Computed values

tetragonal Ir2Si2U (space group I4/mmm, no. 139) / r2SCAN / maximum integrated spin magnetization within an atomic sphere: 2.30 μB [measured: Ir2Si2U (P4/nmm): ordered moment = 0.1 μB (for U, neutron diffraction)]
Gd4CoI5 (space group P-1) / r2SCAN+rVV10 / maximum integrated spin magnetization within an atomic sphere: 7.12 μB
trigonal Sc2Se (space group P-3m1, no. 164) / r2SCAN / maximum integrated spin magnetization within an atomic sphere: 0.33 μB
tetragonal BaF4Mn (space group I4/mcm, no. 140) / r2SCAN+U / maximum integrated spin magnetization within an atomic sphere: 4.17 μB / avg. spin splitting (VBM − 1 eV to VBM): 0.060 eV / average spin splitting within 1 eV above the conduction band minimum: 0.077 eV / energy by which the best altermagnetic configuration is favored over the best non-altermagnetic one: -0.1 meV per magnetic atom [measured: BaF4Mn (Cmc21): ordered moment = 4.8 μB (for Mn, neutron diffraction)]